{"formula": "W2Pt3", "sg": "I4/mmm", "xc": "LDA", "average volume per atom [A^3/atom]": 15}
{"formula": "monoclinic MgPb2SnSe4", "sg": "C2/m", "xc": "r2SCAN", "average volume per atom [A^3/atom]": 27}
{"formula": "trigonal Ga2Al4P3As3", "sg": "P3m1", "xc": "GFN1-xTB (tight binding)", "average volume per atom [A^3/atom]": 22}
{"formula": "cubic BAs", "sg": "F-43m", "case": "+1.5% uniaxial strain along [001]", "xc": "PBEsol+D3", "average volume per atom [A^3/atom]": 14, "experiment": "unstrained BAs (F-43m): volume = 13.63 Å³/atom (diffraction)"}
{"formula": "rhombohedral Ca2AsPS6", "sg": "R3", "case": "+0.5% biaxial strain in the (0001) plane", "xc": "MACE-MPA-0+D3(BJ) (machine-learned potential)", "average volume per atom [A^3/atom]": 23}
{"formula": "tetragonal CuAu2InSb2", "sg": "P-4m2", "xc": "r2SCAN", "average volume per atom [A^3/atom]": 23}
{"formula": "tetragonal BeCuAgSnTe4", "sg": "I-4", "xc": "MS1", "average volume per atom [A^3/atom]": 28}
{"formula": "monoclinic Ga5Sb2As3", "sg": "Cm", "xc": "PET-OMAD-S (machine-learned potential)", "average volume per atom [A^3/atom]": 25}
{"formula": "rhombohedral SrAl2SnO6", "sg": "R3", "xc": "SevenNet-l3i5 (machine-learned potential)", "average volume per atom [A^3/atom]": 11}
{"formula": "tetragonal Rb2NaNbO4", "sg": "I-42m", "xc": "SevenNet-l3i5+D3(BJ) (machine-learned potential)", "average volume per atom [A^3/atom]": 21}
{"formula": "TaNbSi3C5", "sg": "P3m1", "case": "at 1.5 GPa", "xc": "HSE06", "average volume per atom [A^3/atom]": 12}
{"formula": "orthorhombic Sr2HfS4", "sg": "Pbam", "xc": "r2SCAN", "average volume per atom [A^3/atom]": 25}
{"formula": "tetragonal LuGeS", "sg": "P4/nmm", "xc": "HSE06", "average volume per atom [A^3/atom]": 20}
{"formula": "cubic Au7Zn", "sg": "Fm-3m", "xc": "MS0", "average volume per atom [A^3/atom]": 16}
{"formula": "anatase TiO2", "case": "+0.8% uniaxial strain along [001]", "xc": "Buckingham (force field)", "average volume per atom [A^3/atom]": 11, "experiment": "unstrained TiO2 (I41/amd): volume = 12.01 Å³/atom (diffraction)"}
{"formula": "trigonal GeSi7", "sg": "P3m1", "case": "-1% biaxial strain in the (10-10) plane", "xc": "OFR2", "average volume per atom [A^3/atom]": 20}